With AM05, we obtain for Al₄SbP₃ [P4̄3m] (under uniaxial strain of +2% in the [001] direction) a cell volume per atom of 22.7 Å3/atom. Calculations on Ba₂MnB₆O₁₂ [R3̄] with PBE+U yield a cell volume per atom of 12.3 Å3/atom. When it is measured, the volume is 11.78 Å³/atom (diffraction). Calculations on Ge₃C [P4̄m2] (biaxial ε∥ = +2.4%, (110) plane) with MACE-MPA-0 (machine-learned potential) yield a cell volume per atom of 17.2 Å3/atom. Calculations on RbLiIBr [R3m] with RPBE yield a cell volume per atom of 37.9 Å3/atom. Calculations on TaNbO₅ [I4mm] with SevenNet-0 (machine-learned potential) yield a cell volume per atom of 19.5 Å3/atom. Calculations on K3Sb [P63/mmc] (at 3 GPa) with PET-OMAD-S (machine-learned potential) yield a cell volume per atom of 35.0 Å3/atom. In the lab, K3Sb (P63/mmc) at ambient pressure shows a volume of 42.02 Å³/atom (diffraction). Calculations on ScAuGa [P6₃mc] (biaxial ε∥ = -1.6%, (0001) plane) with PET-MAD-S 1.6 (machine-learned potential) yield a cell volume per atom of 18.3 Å3/atom. With PET-OMAD-S+D3(BJ) (machine-learned potential), we obtain for Sc₂GaN₃ [Immm] a cell volume per atom of 10.4 Å3/atom. With DFT (PBEsol), we obtain for KTlO₂ [R3̄m] a cell volume per atom of 15.5 Å3/atom. With SevenNet-l3i5 (machine-learned potential), we obtain for Co2Si [Pnma] a cell volume per atom of 10.7 Å3/atom. In the lab, Co2Si (Pnma) shows a volume of 10.89 Å³/atom (diffraction). With DFT (PBEsol), we obtain for YIn₂N₃ [C2/c] a cell volume per atom of 13.2 Å3/atom. Calculations on LiScN₂I₂ [P2₁/c] with DFT (PBEsol) yield a cell volume per atom of 27.0 Å3/atom. With DFT (PBEsol), we obtain for W₆GaAl [Pm3̄] (under uniaxial strain of +1.2% in the [110] direction) a cell volume per atom of 15.3 Å3/atom. With PET-OMat-S (machine-learned potential), we obtain for Ba2MnNiO6 [P4/mmm] (+0.5% uniaxial strain along [110]) a cell volume per atom of 13.2 Å3/atom. Calculations on WMoSe₄ [P6̄m2] with r2SCAN+rVV10 yield a cell volume per atom of 20.7 Å3/atom. With SevenNet-l3i5 (machine-learned potential), we obtain for HfSnO₄ [P4̄m2] a cell volume per atom of 11.7 Å3/atom. With DFT (PBE), we obtain for In₃GaPSb₃ [Pmm2] (under uniaxial strain of +1.2% in the [001] direction) a cell volume per atom of 32.3 Å3/atom. Calculations on Ta2NbAsO10 [Pm] (at 5 GPa) with DFT (PBE) yield a cell volume per atom of 13.2 Å3/atom. With PET-OMat-S (machine-learned potential), we obtain for ZrGeO₄ [P4̄m2] a cell volume per atom of 11.0 Å3/atom. When ZrGeO4 (I41/a) is measured, the volume is 10.41 Å³/atom (diffraction). Calculations on Cr₃SnN [R3̄m] with DFT (PBE) yield a cell volume per atom of 12.4 Å3/atom. Calculations on Fe₅Co₄Pt [P4/mmm] with EAM (force field) (remark: doubtful: it relaxed to a cell whose proportions differ from the given one's by over 8%) yield a cell volume per atom of 11.5 Å3/atom. Calculations on Y6ScGaN8 [C2/m] with DFT (PBEsol) yield a cell volume per atom of 13.3 Å3/atom. Calculations on IrAl₃ [R3̄m] (under uniaxial strain of -1.6% in the [11̄00] direction) with vdW-DF-cx yield a cell volume per atom of 15.2 Å3/atom. With PET-MAD-S 1.6 (machine-learned potential), we obtain for InGa₂AlP₄ [Cm] a cell volume per atom of 21.6 Å3/atom.